Calculated properties

With PBEsol, we obtain for a Sn atom occupying a Ga lattice site (site 3 of 6) in ordered In0.25Ga0.75N in P3m1 (1-in-18 replacement) (remark: doubtful) a calculated max. energy gap near EF of 0.203 eV. As measured, In0.25Ga0.75N (alloy, wurtzite, P63mc) has a band gap of 2.71 eV (film, spectroscopic ellipsometry).

Calculations on MgPb4Se5 in C2/m with DD-RSH-CAM yield a calculated max. energy gap near EF of 0.664 eV and a calculated E_LUMO − E_HOMO of 0.664 eV.

With r²SCAN+rVV10, we obtain for a neutral F vacancy (5-fold site) in Cs2InF5 in P4/mmm (32-atom cell) a calculated max. energy gap near EF of 3.519 eV and a calculated E_LUMO − E_HOMO of 1.270 eV.

Calculations on Rb3K2AuBi2 in R-3m with GW (G0W0@r²SCAN) yield a calculated max. energy gap near EF of 0.897 eV and a calculated E_LUMO − E_HOMO of 0.897 eV.

Calculations on cassiterite (tin dioxide) with SCAN+rVV10 yield a calculated max. energy gap near EF of 1.696 eV and a calculated E_LUMO − E_HOMO of 1.696 eV. Experimentally, it has an optical gap of 3.63 eV (powder, diffuse reflectance).

With r²SCAN+rVV10, we obtain for a neutral Se vacancy (site 3 of 3) in Zr2Se3Te in C2/m (36-atom cell) a calculated max. energy gap near EF of 0.436 eV and a calculated E_LUMO − E_HOMO of 0.000 eV.

With HSE06, we obtain for a neutral H interstitial in Sr4BiBr5 in C2/m (30-site supercell) a calculated max. energy gap near EF of 1.836 eV and a calculated E_LUMO − E_HOMO of 0.000 eV.

Calculations on a Cd atom occupying a Tl lattice site (site 1 of 2) in ScTl2SbTe4 in P2/m (1-in-8 replacement) with HSE06 yield a calculated max. energy gap near EF of 0.297 eV and a calculated E_LUMO − E_HOMO of 0.000 eV.

Calculations on chalcopyrite CuInSe2 in I-42d with HSE12s yield a calculated max. energy gap near EF of 1.097 eV and a calculated E_LUMO − E_HOMO of 1.097 eV. Experimentally, it has a band gap of 1.0 eV.

Calculations on In substituting for Al in AlB2N3 in P63mc (25% In) with PBEsol yield a calculated max. energy gap near EF of 0.287 eV and a calculated E_LUMO − E_HOMO of 0.000 eV.

Calculations on a neutral vacancy on the Se sublattice in NaCrSe2 in P-3m1 (36-site supercell) with LDA yield a calculated max. energy gap near EF of 0.212 eV and a calculated E_LUMO − E_HOMO of 0.000 eV.

Calculations on Cd4ZnSe4Te in Cm with WC yield a calculated max. energy gap near EF of 0.282 eV and a calculated E_LUMO − E_HOMO of 0.282 eV.